CF2OS (P21/c); rVV10 (remark: doubtful); mean atomic volume 15.2 Å³/atom
V3B2 (vanadium boride) (P4/mbm), biaxially strained by -0.8% in the (001) plane; r²SCAN; mean atomic volume 9.7 Å³/atom; vs experimental value: unstrained V3B2 (P4/mbm): volume 10.02 Å³/atom (diffraction)
ordered Ge0.375Sn0.375Si0.25 (Cm), biaxially strained by +0.5% in the (001) plane; r²SCAN; mean atomic volume 26.4 Å³/atom
RaAg2SiS4 (I222); PBEsol; mean atomic volume 23.1 Å³/atom
LuWN3 (lutetium tungsten nitride) (R3c); PET-OMat-S (machine-learned potential); mean atomic volume 12.2 Å³/atom
AgH4C2N3Se2 (P21/c); rVV10; mean atomic volume 13.8 Å³/atom
hexagonal close-packed Mo; LAK; mean atomic volume 16.8 Å³/atom; vs experimental value: Mo (Im-3m): volume 15.59 Å³/atom (diffraction)
V5Al2C3 (vanadium aluminum carbide) (R-3m); HSE06; mean atomic volume 11.0 Å³/atom
CuAgSb2S4 (Pmn21); r²SCAN; mean atomic volume 22.4 Å³/atom
ScNb3Co8 intermetallic (R3m); PBEsol; mean atomic volume 12.3 Å³/atom
TiMo3 intermetallic (Immm); PBEsol; mean atomic volume 15.3 Å³/atom
W2Mo2CrN5 (tungsten molybdenum chromium nitride) (P3m1); GAM; mean atomic volume 9.9 Å³/atom
ordered SrSe0.25Te0.75 (Cmmm), -2.4% axial strain in the [100] direction; HSE06; mean atomic volume 35.4 Å³/atom
RuCu3Al5 intermetallic (I-4m2), +1.2% axial strain in the [100] direction; PET-OMat-S (machine-learned potential); mean atomic volume 15.8 Å³/atom
B19 TiAu, under 10 GPa pressure; PBEsol; mean atomic volume 15.3 Å³/atom; vs experimental value: TiAu (Pm-3m) at ambient pressure: volume 17.23 Å³/atom (diffraction)
Sc3RuIr2In3 intermetallic (P-62m); PBEsol; mean atomic volume 18.1 Å³/atom
KNa4Cl5 (Immm); LDA; mean atomic volume 22.0 Å³/atom
CdZrN2 (cadmium zirconium nitride) (I41/amd); LDA; mean atomic volume 12.5 Å³/atom
LaEuTi2O6 (lanthanum europium titanium oxide) (P4/mmm); PBEsol; mean atomic volume 11.8 Å³/atom
RbUO3Cl (P21/m), +2% axial strain in the [100] direction; r²SCAN; mean atomic volume 21.4 Å³/atom; vs experimental value: unstrained RbUO3Cl (P21/m): volume 20.88 Å³/atom (296 K, diffraction)
ordered Hf0.5Zr0.5Ga (C2); SevenNet-0 (machine-learned potential); mean atomic volume 19.2 Å³/atom
TiMoPd4 intermetallic (C2/m); PBEsol; mean atomic volume 14.6 Å³/atom
Ca2PbCl6 (calcium lead chloride) (P-31m), biaxially strained by +0.75% in the (0001) plane; rev-vdW-DF2; mean atomic volume 29.1 Å³/atom
Ni5CdAs (P4/mmm); PBEsol; mean atomic volume 12.6 Å³/atom
CuO (copper oxide) (P42/mmc); PET-OMat-S (machine-learned potential); mean atomic volume 11.1 Å³/atom; vs experimental value: CuO (C2/c): volume 10.11 Å³/atom (diffraction)
anti-Ruddlesden-Popper Sr4Sb2O (I4/mmm); MACE-MPA-0 (machine-learned potential); mean atomic volume 31.0 Å³/atom
Co4Al3Si (cobalt aluminum silicide) (P4/mmm), under 2.5 GPa pressure; PBEsol; mean atomic volume 10.9 Å³/atom
wurtzite ZnTe (P63mc), biaxially strained by -1.5% in the (11-20) plane; HSE06; mean atomic volume 28.5 Å³/atom; vs experimental value: unstrained ZnTe (P63mc): volume 27.59 Å³/atom (diffraction)
C5H8Te3 (C2/c), under 4 GPa pressure; r2SCAN+rVV10; mean atomic volume 12.0 Å³/atom
PbO (Fm-3m); N12; mean atomic volume 17.5 Å³/atom; vs experimental value: PbO (P4/nmm): volume 19.68 Å³/atom (77 K, diffraction)
BeZn3Se4 (beryllium zinc selenide) (P-43m), -3% axial strain in the [001] direction; PET-MAD-S 1.6 (machine-learned potential); mean atomic volume 21.0 Å³/atom
Ba2PtFeZn6 intermetallic (Fm-3m); PBEsol; mean atomic volume 21.8 Å³/atom